Computed values

At the DFT-r2SCAN level, Ga8N7Sb in I-42m shows a D$_{calc}$ of 6.164 g cm⁻³, a nearest-neighbor distance averaged over all atoms of 2.016 Å, an a-axis lattice constant of 4.740 Å, a unit cell dimension c of 18.64 Å and a ⟨d⟩ from the N site to its 4 NNs of 2.002 Å.
According to rev-vdW-DF2, tetragonal YOI in No. 129 has a D$_{calc}$ of 5.454 g cm⁻³, a nearest-neighbor distance averaged over all atoms of 2.615 Å, an a-axis lattice constant of 3.922 Å, a unit cell dimension c of 9.176 Å and a ⟨d⟩ from the Y site to its 4 NNs of 2.244 Å. Measurements on it find a = 3.92 Å.
According to DFT-PBEsol, tetragonal PtPd$_{3}$Fe$_{4}$ in No. 139 (spins alternating (110) planes) has a D$_{calc}$ of 11.61 g cm⁻³ and a nearest-neighbor distance averaged over all atoms of 2.631 Å.
According to DFT-r2SCAN, Au8Mg3 in C2/m has a D$_{calc}$ of 14.39 g cm⁻³, a nearest-neighbor distance averaged over all atoms of 2.848 Å, an a-axis lattice constant of 9.375 Å, a b lattice parameter of 4.011 Å, a unit cell dimension c of 10.45 Å and an interaxial angle β in the conventional cell of 104.4 degrees.
According to DFT-r2SCAN, orthorhombic PbGe$_{2}$SSe$_{2}$ in No. 44 has a D$_{calc}$ of 6.004 g cm⁻³, a nearest-neighbor distance averaged over all atoms of 2.656 Å, an a-axis lattice constant of 3.939 Å, a b lattice parameter of 5.754 Å, a unit cell dimension c of 13.24 Å and a ⟨d⟩ from the Pb site to its 6 NNs of 3.064 Å.
At the DFT-r2SCAN level, BAl3SbAs3 in P3m1 shows a D$_{calc}$ of 4.093 g cm⁻³, a nearest-neighbor distance averaged over all atoms of 2.361 Å, an a-axis lattice constant of 3.942 Å, a unit cell dimension c of 13.21 Å and a ⟨d⟩ from the B site to its 4 NNs of 2.301 Å.
According to DFT-r2SCAN, rhombohedral ordered PbGe$_{0.2}$Sn$_{0.8}$ in No. 160 has a D$_{calc}$ of 7.038 g cm⁻³, a nearest-neighbor distance averaged over all atoms of 2.842 Å, an a-axis lattice constant of 4.719 Å, a unit cell dimension c of 58.12 Å and a ⟨d⟩ from the Pb site to its 4 NNs of 2.913 Å.
At the r2SCAN+D3(BJ) level, orthorhombic C$_{2}$H$_{6}$Br$_{5}$SeTa in No. 36 shows a D$_{calc}$ of 3.851 g cm⁻³, a nearest-neighbor distance averaged over all atoms of 1.698 Å, an a-axis lattice constant of 8.458 Å, a b lattice parameter of 12.28 Å, a unit cell dimension c of 11.45 Å and a mean radius of the first coordination shell around the bromine site of 2.478 Å.